Calculated properties

MgZr3C (Pm-3m) / r2SCAN (remark: without LO-TO splitting) / highest phonon wavenumber at q = 0 (without LO–TO splitting) 558 cm⁻¹
CsI (P63/mmc, hexagonal) / PBEsol / atomic volume 69.7 Å3/atom; vs measured: CsI (Pm-3m): volume 47.62 Å³/atom (diffraction)
CuBiZrS4 (Imma) / PET-OMat-S (machine-learned potential) / arithmetic mean of the Voigt and Reuss shear moduli 30.08 GPa / VRH-averaged elastic modulus E 78.06 GPa / Hill-averaged Poisson ratio 0.297 / polycrystalline longitudinal elastic wave velocity vl 4.498 km s⁻¹ / transverse elastic wave velocity in the polycrystal 2.415 km s⁻¹ / Debye temperature ΘD from the average sound velocity 283.9 K
Ta2SiC (Immm, orthorhombic) / OFR2 / density of states N(E) averaged over approximately EF ± 0.2 eV 0.281 states/eV per atom / mean Fermi velocity ⟨vF⟩ 5.306 10⁵ m/s
Rh6As3P (Fmm2) / SCAN (remark: doubtful: it includes the strain energy of another functional's geometry) / formation enthalpy -0.59 eV atom⁻¹
Mg2ScPd2 (C2/m) / r2SCAN+SOC / density of states N(E) averaged over approximately EF ± 0.2 eV 0.460 states/eV per atom
Rb2Ca2SbBi (P4mm, tetragonal), +3% uniaxial strain along [100] / SevenNet-0 (machine-learned potential) / energy difference ΔE with respect to the unstrained lattice 2.072 meV per atom / uniaxial stress (tension positive) 0.525 GPa
cubic Sr2Si (Fm-3m) / r2SCAN / atomic volume 37.0 Å3/atom; vs measured: Sr2Si (Pnma): volume 33.35 Å³/atom (diffraction)
Rb4H2ClBr (P2/m, monoclinic), at 6 GPa / PET-OMAD-S (machine-learned potential) (remark: without LO-TO splitting) / highest phonon wavenumber at q = 0 (without LO–TO splitting) 905 cm⁻¹
ZnCuPd2 (Cmmm, orthorhombic) / MACE-MPA-0 (machine-learned potential) / largest normal-mode wavenumber at the simulation cell's Brillouin-zone center 204.8 cm⁻¹
TlPbGaF6 (P3) / PET-MAD-S 1.6 (machine-learned potential) / arithmetic mean of the Voigt and Reuss shear moduli 11.65 GPa / VRH-averaged elastic modulus E 28.44 GPa / c11 56.03 GPa / c12 28.34 GPa / c13 7.61 GPa / c33 10.83 GPa
AlSc4CuTe8 (P-42m, tetragonal) / r2SCAN+rVV10+SOC / formation enthalpy -0.86 eV atom⁻¹
Al2V3HfC2 (P3m1, trigonal) / PBEsol+DMFT / largest paramagnetic-state d-shell local moment at long times 0.165 μ_B / largest instantaneous d-shell magnetic moment 1.807 μ_B / quasiparticle mass renormalisation 1.177
Al2RhTi (P-6m2, hexagonal), on the lattice of TiAgAl2 / BEEF-vdW (remark: without LO-TO splitting) / highest phonon wavenumber at q = 0 (without LO–TO splitting) 265 cm⁻¹
Li2K2SeTe (P4mm, tetragonal) / PBEsol / theoretical band-gap energy 2.39 eV
RuScCa2O6 (Fm-3m, cubic) / HSEsol (remark: not the ground state) / c11 379.9 GPa / c12 88.02 GPa / c44 -8.95 GPa / maximum atom-resolved spin moment 1.794 μ_B
LaY (P-3m1, trigonal) / PET-OMAD-S (machine-learned potential) (remark: without LO-TO splitting) / highest phonon wavenumber at q = 0 (without LO–TO splitting) 124 cm⁻¹
Al2Ga4PSb5 (P3m1, trigonal) / r2SCAN / atomic volume 27.4 Å3/atom
Al2SbAs (P-4m2), 1 + 1 superlattice / PBEsol / transverse elastic wave velocity in the polycrystal 2.883 km s⁻¹ / Debye temperature ΘD from the average sound velocity 322.9 K
CoTa2 (I4/mcm, tetragonal), -2% biaxial strain in the (110) plane / PBEsol (remark: without LO-TO splitting) / highest phonon wavenumber at q = 0 (without LO–TO splitting) 355 cm⁻¹
Sc2GeS4 (R-3m) / PET-OMat-S+D3(BJ) (machine-learned potential) (remark: without LO-TO splitting) / highest phonon wavenumber at q = 0 (without LO–TO splitting) 377 cm⁻¹
ZnCoRhTa (I-4m2, tetragonal), at 20 GPa / MACE-MPA-0 (machine-learned potential) (remark: without LO-TO splitting) / highest phonon wavenumber at q = 0 (without LO–TO splitting) 264 cm⁻¹
GeSn2 (P3m1, trigonal) / HSE06 (remark: doubtful: it includes the strain energy of another functional's geometry) / formation enthalpy 0.08 eV atom⁻¹
Ga4TeS3Se2 (Cm) / HSE06 / ρ 3.993 g/cc / mean nearest-neighbour distance 2.351 Å / cell length a 12.61 Å / cell length b 7.094 Å / unit cell dimension c 7.069 Å / interaxial angle β in the conventional cell 119.6 °